Simulation summary

[DD-RSH-CAM with spin-orbit coupling] orthorhombic ZnAs in Pbca, #61, at the r2SCAN geometry: calculated minimum direct energy gap = 1.34 eV
[r2SCANh] calcite-type FeBO3 in R-3c (remark: without LO-TO splitting): top zone-centre optical mode = 1240 cm-1
[r2SCAN, Reuss's bound at 300 K] antifluorite Be2B: K0 = 139 GPa; vs experiment: bulk modulus 126 GPa (ceramic, ultrasonic velocity)
[BLYP] willemite (Zn2SiO4): ΔEf = -2.13 eV/atom; vs experiment: formation enthalpy -1636.7 kJ/mol (298 K)
[r2SCAN+rVV10] Mg3Cd in P63/mmc: longitudinal sound speed cl = 4.75 km s⁻¹, transverse sound velocity = 2.70 km s⁻¹, Debye temperature θD = 322 K; vs experiment: Debye temperature 290 K
[OFR2] ThRh3 in Pm-3m: lattice constant a = 4.080 Å; vs experiment: a = 4.173 Å (diffraction)
[optB86b-vdW] ZrIr in Pm-3m: ΔEf = -0.81 eV/atom
[vdW-DF3-opt2] tetradymite-type Sb2Te2Se: ΔEf = -0.18 eV/atom
[BLYP] monoclinic ErCl3 in C2/m, #12 (remark: it relaxed far from the starting structure; 4f levels left out): calculated minimum direct energy gap = 5.30 eV
[r2SCAN+D3] trigonal FeBr2 in P-3m1, #164 (remark: D3 may have made this false): cell volume per atom = 25.0 Å^3/atom; vs experiment: volume 25.63 Å³/atom (293 K, diffraction)
[QSGW with the vertex] β-GaS, cell and ions relaxed in r2SCAN+rVV10: calculated Eg = 3.09 eV; vs experiment: band gap 2.5 eV
[r2SCAN+D3] orthorhombic BaMgF4 in Cmc21, #36: K0 = 61 GPa; vs experiment: bulk modulus 60.65 GPa (orthorhombic, 293 K, adiabatic, Hill average of single-crystal constants, ultrasonic pulse)
[PBE0] benitoite (BaTiSi3O9): polycrystalline shear modulus G = 62.7 GPa, orientation-averaged Young's modulus = 160 GPa, Poisson's ratio (polycrystalline average) = 0.277, elastic stiffness constant C11 = 196 GPa, elastic stiffness constant C12 = 67.3 GPa, elastic stiffness constant C13 = 82.7 GPa
[MS2] cotunnite-type CaH2: calculated minimum direct energy gap = 4.29 eV
[vdW-DF3-opt2] cubic Tl3TaS4 in I-43m, #217: cell volume per atom = 28.1 Å^3/atom; vs experiment: volume 28.20 Å³/atom (diffraction)
[revPBE+D3] Ba2GdInSe5 in Cmc21: ΔEf = -1.68 eV/atom